We ran r2SCAN0 on ZnCr2O4 in Fd-3m, No. 227 and found that its formation energy is -2.44 eV/atom. Experiment gives ZnCr2O4 (Fd-3m) a formation enthalpy of -1550 kJ/mol (298 K, thermochemical tables).